Calculated properties

| Crystal | Space group | System | experimental value | Functional | Remark | Result |
|---|---|---|---|---|---|---|
| GaMnV6 | R-3m, No. 166 | - | - | r²SCAN | - | atomic volume 13 A^3/atom |
| Er8Mn3Mo5O28 | C2, No. 5 | - | - | r2SCAN+U | - | ρ_calc 7.59 g/cm^3; formation energy ΔE_cp relative to the most competing phases 11 meV per atom |
| Bi4O11Ta2 | P-1, No. 2 | - | - | HSE | - | computed E_g 4.1 eV |
| OSc3Sn | P4/mbm, No. 127 | - | - | r²SCAN | - | bulk modulus B 103 GPa |
| IrS4 | P2_1/c, No. 14 | (100) surface | - | r²SCAN | - | γ_surf 0.0 J/m² |
| indium orthoniobate | P2/c, No. 13 | - | - | r²SCAN | - | fully quasi-harmonic mean linear thermal expansivity at T = 300 K computed with r2SCAN 4.5 ppm/°C; proportion of the positive part of the thermal expansion coefficient α at 300 K cancelled by phonons with Grüneisen parameter γ < 0, from the r2SCAN functional 3 % |
| AgMg2Sc | Fm-3m, No. 225 | - | - | r²SCAN | - | surface energy of the most stable facet and termination 0.85 J/m²; Φ (lowest-energy face, lowest-energy termination) 3.37 eV |
| Sr7CuZr8(BO3)16 | P1 | - | - | GGA-PBEsol | - | atomic volume 12 A^3/atom |
| FeAl | P4/mmm | - | - | r²SCAN | - | magnetization 0.00 T; magnitude of the spin polarisation of the Fermi-level density of states 0.00 %; energetic preference for ferromagnetism over the lowest-lying alternative ordering -180 meV per magnetic atom |
| TiV2O4 | P-1 | (11-2) surface | - | r2SCAN+U+rVV10 | - | γ_surf 1.4 J/m² |
| Hg2MgPd5 | Cmmm, No. 65 | - | - | r²SCAN | - | atomic volume 16 A^3/atom |
| AgCdCuSiTe4 | I-4, No. 82 | - | - | r²SCAN | - | ΔH_f -0.2 eV/atom |
| Ag2S4SnSr | I222, No. 23 | - | - | r2SCAN+rVV10 | - | atomic volume 23 A^3/atom |
| CuGa3Sc2 | Pmm2, No. 25 | - | - | r²SCAN | - | atomic volume 17 A^3/atom |
| GaRe2Ti3 | P4/mmm, No. 123 | - | - | r²SCAN | - | ΔH_f -0.6 eV/atom |
| As4PbSr4 | P-43n, No. 218 | - | - | r2SCAN+rVV10 | - | surface energy of the most stable (001) termination 0.526 J/m² |
| GaO6Sm3 | Cmc2_1, No. 36 | (110) surface | - | G₀W₀@r2SCAN, with the vacuum from r2SCAN | 4f levels left out | depth of the G0W0 quasiparticle conduction band edge below the vacuum level 0.72 eV; ionisation energy of the most stable surface (G₀W₀) 6.56 eV |
| Mg16Ga8AsP7N32 | Cm | (021) surface | - | r²SCAN | may be polar | γ_surf 2.2 J/m² |
| N3VZn2 | Cmc2_1, No. 36 | - | N3VZn2 (alloy, P63mc): band gap 2.15 eV (film, optical transmittance edge) | r²SCAN | - | computed E_g 1.5 eV |
| Hf3ZrN | Cm | - | - | DFT-LDA | - | atomic volume 18 A^3/atom |
| In4As3S | I-42m | face: (0 0 1) | - | a learned potential, on slabs that it relaxed and DFT didn't | - | weighted surface energy ⟨γ⟩ from the Wulff construction (slabs optimised with an ML potential, not with DFT) 0.50 J/m²; percentage area of the dominant form in the equilibrium habit, from slabs optimised with a machine-learned interatomic potential and not DFT 37 %; flatness of the equilibrium crystal shape from slabs relaxed with a machine-learning potential rather than DFT 1; Wulff shape elongation (MLIP-relaxed slabs, no DFT relaxation) 1.09; Wulff shape sphericity (MLIP-relaxed slabs, no DFT relaxation) 0.97; area fraction of {001} facets in the Wulff shape (MLIP-relaxed slabs, no DFT relaxation) 2 % |
| O4SbSc | Cmmm, No. 65 | - | - | r²SCAN | - | atomic volume 12 A^3/atom |
| CFe6W6 | Fd-3m, No. 227 | - | - | r²SCAN | - | ΔH_f 0.0 eV/atom |
| orthorhombic Y2TiO5 | Pnma | - | - | HSE | - | computed direct band gap 5.39 eV; ρ_calc 4.76 g/cm^3; formation energy ΔE_cp relative to the most competing phases -29 meV per atom |